At the GGA-PBE level, the iron silicide Fe₂Si (space group P6₃/mmc) shows a magnetic moment of 1.2 μB per atom.
According to rVV10, α-GeSe (space group Pnma) has a lattice constant a of 11.26 Å, a lattice constant b of 3.947 Å, a lattice constant c of 4.491 Å, a density of 5.046 g/cm³, a mean distance to the nearest neighbour of 2.618 Å and a shortest distance from Ge to another atom of 2.618 Å. When it is measured, a = 10.818, b = 3.833, c = 4.388 Å (powder XRD, on the paper's own axes) and the density is 5.6 g/cm³ (orthorhombic, 298 K).